DFT results

PBEsol run on BaAu₂Bi₂ (P2₁/m, monoclinic) finished: atomic volume = 28.0 A^3/atom
PBEsol+D3 run on Ga2AlP2Sb (P3m1), at 6 GPa finished: atomic volume = 21.2 A^3/atom
r2SCAN run on AuInPd₂ (P4mm, tetragonal) finished: atomic volume = 17.0 A^3/atom
PET-OMat-S (machine-learned potential) run on Ta₄Al₂CN (P3̄m1, trigonal) finished: atomic volume = 14.3 A^3/atom
AM05 run on ScInGaAl (Pmmm, orthorhombic) finished: atomic volume = 18.4 A^3/atom
PBEsol run on Sc₂Zr₃Zn₂ (R3m, rhombohedral) finished: atomic volume = 20.0 A^3/atom
PET-OMAD-S (machine-learned potential) run on Ag2IrCuAl2 (F222) finished: atomic volume = 15.8 A^3/atom
N12 run on YScN₂ (Pmmn, orthorhombic), under biaxial strain of +0.75% in the (001) plane finished: atomic volume = 12.7 A^3/atom
HSE06 run on RbNa₂P (Fm3̄m, cubic) finished: atomic volume = 24.8 A^3/atom
HSE06 run on V3Cr4W5 (Imm2) finished: atomic volume = 13.6 A^3/atom
rVV10 run on MgFePt₂ (P4/mmm, tetragonal), under biaxial strain of -0.5% in the (001) plane finished: atomic volume = 15.2 A^3/atom
HSE06 run on Y10PN (P2/m) finished: atomic volume = 29.3 A^3/atom
r²SCAN+D3(BJ) run on monoclinic As₂Se₃ finished: atomic volume = 26.2 A^3/atom [observed: volume 25.93 Å³/atom (diffraction)]
rev-vdW-DF2 run on Ra₂AsI (R3̄m, rhombohedral), -3% [112̄0] uniaxial strain finished: atomic volume = 44.4 A^3/atom
r2SCAN run on RbKHgTe (F4̄3m, cubic) finished: atomic volume = 38.0 A^3/atom
HSE06 run on Al2AsSb (I-42d) finished: atomic volume = 25.9 A^3/atom
r2SCAN run on BaSrSeSO₈ (P3m1, trigonal), under biaxial strain of -0.5% in the (101̄0) plane finished: atomic volume = 17.7 A^3/atom
MACE-MPA-0 (machine-learned potential) run on VCu₂ (Immm, orthorhombic) finished: atomic volume = 12.5 A^3/atom
r2SCAN run on Rb₂I₂BrCl₃ (R3m, rhombohedral) finished: atomic volume = 35.0 A^3/atom
r²SCAN+D3(BJ) run on Cs₂GaScO₄ (P2/m, monoclinic) finished: atomic volume = 15.3 A^3/atom
optB86b-vdW run on Ti₂O (Pnnm, orthorhombic) finished: atomic volume = 12.0 A^3/atom
HSE06 run on B2 RuZr (Pm3̄m, cubic) finished: atomic volume = 17.1 A^3/atom [observed: volume 17.21 Å³/atom (diffraction)]
HSE06 run on Pb₂SnSTe₂ (P3m1, trigonal), under biaxial strain of -1.6% in the (0001) plane finished: atomic volume = 30.6 A^3/atom
r²SCAN+D3(BJ) run on pyrite-type CdO₂ finished: atomic volume = 12.4 A^3/atom